Computed values

DFT-PBEsol gives ordered Mg0.2Cd0.8O [I4/m, tetragonal] (-2% biaxial strain in the (100) plane) a volume per atom of 12.1 Å³ per atom. DFT-PBEsol gives KCaSb [P4/nmm] a lowest zone-center optical phonon frequency (negative if imaginary) of 54.20 cm^-1, a mean electronic dielectric constant ε_∞ of 6.224 and a n_∞ (orientational average) of 2.495. DFT-HSE06 gives HfSnSi2CGe3 [Cm, monoclinic] a density of states within about 0.2 eV of the Fermi energy of 0.077 states/eV per atom. r2SCAN+SOC gives CaYRh4 [F-43m, cubic] a ΔH_f of -0.63 eV atom⁻¹. TM predicts that chalcopyrite silver aluminum sulfide [I-42d, tetragonal] has a volume per atom of 20.9 Å³ per atom. As measured, it has a volume of 20.80 Å³/atom (diffraction). PET-MAD-S 1.6 (machine-learned potential) predicts that AuCuAl2O4 [P-6m2, hexagonal] has an elastic stiffness c44 of 42.91 GPa, a ν_H of 0.296, a polycrystalline longitudinal sound velocity of 6.217 km/s, a S-wave velocity of the polycrystalline material of 3.349 km/s and an elastic Debye temperature θ_D of 507.2 K. r2SCAN0 gives OsHCl6 [C2/m, monoclinic] (at 2 GPa) a computed band gap of 2.75 eV. PET-OMat-S (machine-learned potential) gives ordered SnSe0.75Te0.25 [R-3m, rhombohedral] (remark: without LO-TO splitting) a top zone-centre optical mode of 153 cm^-1. N12 gives AuIrO2 [P63/mmc] a lowest zone-center optical phonon frequency (negative if imaginary) of 47.89 cm^-1. DFT-PBEsol gives Pt3Ag2Cu [P-3m1] (remark: without LO-TO splitting) a top zone-centre optical mode of 242 cm^-1. DFT-PBEsol gives Tl2In3Br3I2 [C2/m, monoclinic] (remark: doubtful) a mean electronic dielectric constant ε_∞ of 6.800 and a n_∞ (orientational average) of 2.608. MS1 gives La2W4Si3GeC2 [I4mm, tetragonal] a ΔH_f of -0.30 eV atom⁻¹. optPBE-vdW predicts that W6PtAl [Pm-3, cubic] has a volume per atom of 15.9 Å³ per atom. DFT-PBEsol predicts that BaIr2Cu [R3m, rhombohedral] (remark: without LO-TO splitting) has a top zone-centre optical mode of 225 cm^-1. PET-OMAD-S (machine-learned potential) predicts that CaZn2Al2Se6 [P1, triclinic] has a compression modulus of 34 GPa. DFT-HSE06 gives BaGeSb [P-6m2, hexagonal] (on the lattice of BaGeAs) a computed band gap of 0.00 eV. DFT (LDA) predicts that Ru2CuNi [P4mm, tetragonal] has a computed band gap of 0.00 eV. r2SCAN+D3(BJ) predicts that RbKSn2Sb2 [P4mm, tetragonal] has a volume per atom of 38.0 Å³ per atom. DSH predicts that InGaOSe2 [Cc, monoclinic] has a computed minimum direct band gap of 3.116 eV. DFT-PBEsol gives CsTlIn2Cl4 [P2/m, monoclinic] a compression modulus of 21 GPa. DFT-r2SCAN gives Ca3As2P [P-62m] (-1.5% uniaxial strain along [0001]) a lowest zone-center optical phonon frequency (negative if imaginary) of 93.88 cm^-1. DFT-HSE06 predicts that MgMnNi4Au2N2 [I4/mmm, tetragonal] (-3% biaxial strain in the (100) plane) (remark: not the ground state; doubtful) has a volume per atom of 11.7 Å³ per atom. DFT (LDA) predicts that SnGe4C [P3m1, trigonal] has a lowest zone-center optical phonon frequency (negative if imaginary) of 48.81 cm^-1. r2SCAN+D3(BJ) gives TaVW4Mo2 [P-4m2] a computed band gap of 0.00 eV.